Computed values

Compound, Symmetry, System, Functional, Remark, Result, measured
Zr3MnPd4, P4/mmm, -, MACE-MPA-0 (machine-learned potential), without LO-TO splitting, highest zone-center phonon frequency 185 cm-1, -
FeNiTe, P-3m1, -, r²SCAN+rVV10, -, density of states within about 0.2 eV of the Fermi level 0.576 states/eV per atom; spin polarisation near the Fermi level -6.34 %; largest spin moment on one atom 2.906 μB, -
SnBrI, Pnma, +1% equibiaxial strain in (001), r²SCAN+rVV10, -, volume 34.6 Å³/atom, -
W2Mo2SeTe7, Cm, +1% biaxial strain in the (100) plane, r²SCAN+rVV10, -, longest distance from W to its first shell of neighbours 2.742 Å; strain normal to the (100) plane -0.509 %, -
V4PbSiN2, P2/m, -, rev-vdW-DF2, doubtful: it includes the strain energy of another functional's geometry, formation energy -0.59 eV/atom, -
MgErIr4, F-43m, -, SCAN+rVV10, -, density of states within about 0.2 eV of the Fermi level 0.883 states/eV per atom; spin polarisation near the Fermi level 1.05 %; largest spin moment on one atom 3.047 μB, -
BaGd2NiO5, Immm, -, GGA-PBEsol, -, density of states within about 0.2 eV of the Fermi level 0.293 states/eV per atom; spin polarisation near the Fermi level -62.76 %; largest spin moment on one atom 6.771 μB, -
Ga2SeTe2, Imm2, [100] axis strained uniaxially by +1.5%, GLLB-SC, -, hole mass (harmonic mean over directions) 0.445 m_e, -
Ta2Fe3Co, R-3m, spins parallel, PBEsol+SOC, -, net magnetic moment 0.51 μB/atom, -
C26H10F2N4S2, P-1, under 2 GPa pressure, LDA, doubtful, hole mass (harmonic mean over directions) 1.748 m_e, -
ZnGa2GeO6, P-6m2, -, AM05, -, density of states within about 0.2 eV of the Fermi level 0.065 states/eV per atom, -
C4H12Cl2CoN20, P4nc, under 16 GPa pressure, HSE, -, lowest optical phonon at the zone centre (negative if imaginary) 72.18 cm⁻¹, -
Zr2WAl, P4/mmm, -, r²SCAN, -, density 8.519 g/cm³; mean distance to the nearest neighbour 2.905 Å; lattice constant a 3.448 Å; lattice constant c 6.448 Å; mean distance from the Zr site to its 14 nearest neighbours 3.116 Å, -
ZrPtS4, P2/m, -1% uniaxial strain along [001], r²SCAN+D3(BJ), -, longest distance from Pt to its first shell of neighbours 2.435 Å; mean transverse strain 0.209 %, -
Hf2ZnAl, Pmmm, -, HISS+SOC, -, calculated band gap 0.00 eV, -
CH3Cl, Cmc21, under 4.5 GPa pressure, LDA, -, volume 8.4 Å³/atom, -
CuNi, Pmma, -, HSE, "doubtful: a missing or small moment may come from starting with too little spin, or none", bulk modulus 166 GPa, -
CaCdCu4O6, Pmm2, -, vdW-DF-cx, -, density of states within about 0.4 eV of the Fermi level 0.292 states/eV per atom, -
MnSnS3, P21/m, FM, HSEsol, -, calculated band gap 0.00 eV, -
SrCaTeO5, Cm, -, MS1, doubtful: it includes the strain energy of another functional's geometry, formation energy -2.20 eV/atom, -
SnSTe, P21/m, -, HSE03+SOC, -, density of states within about 0.2 eV of the Fermi level 0.114 states/eV per atom, -
LaFeCN, P4/nmm, under 20 GPa pressure, MS2, -, density of states within about 0.2 eV of the Fermi level 0.380 states/eV per atom, -
Ti2NiZn5, I4/mmm, -1% equibiaxial strain in (110), r²SCAN, -, "density of states within about 0.2 eV of the Fermi level 0.657 states/eV per atom; energy relative to the unstrained cell 1.039 meV/atom; mean in-plane stress, positive in tension -1.235 GPa", -
stannite Cu2ZnGeSe4, I-42m, at 0.5 GPa, HSEsol, -, calculated smallest direct gap 0.776 eV, "Cu2ZnGeSe4 (I-4) at ambient pressure: band gap 1.38 eV (powder, diffuse reflectance)"
SrAsP, Pna21, -, PET-OMAD-S (machine-learned potential), without LO-TO splitting, highest zone-center phonon frequency 348 cm-1, -
CaCr2S4, P2/m, parallel (FM) spin order, GGA-PBEsol, -, largest spin moment on one atom 2.870 μB, -
FeCo4Sn5, P4/mmm, -, PET-OMat-S (machine-learned potential), -, elastic constant C44 16.96 GPa; Poisson's ratio (Hill average) 0.414; longitudinal speed of sound in a polycrystal 3.919 km/s; transverse speed of sound in a polycrystal 1.503 km/s; elastic Debye temperature 202.9 K, -
InGaSe3, P63/mmc, -, optB88-vdW, -, volume 26.2 Å³/atom, -
LaFeSi, P4/nmm, -, HSE, -, calculated band gap 0.00 eV, -
Ir2PtCu, P4/mmm, -, mBEEF, -, volume 13.3 Å³/atom, -
ZnS, P3m1, -, r²SCAN, -, volume 19.6 Å³/atom, volume 19.78 Å³/atom (diffraction)
Ir4CuZnGa2, P4/mmm, -, GGA-PBEsol, -, volume 13.4 Å³/atom, -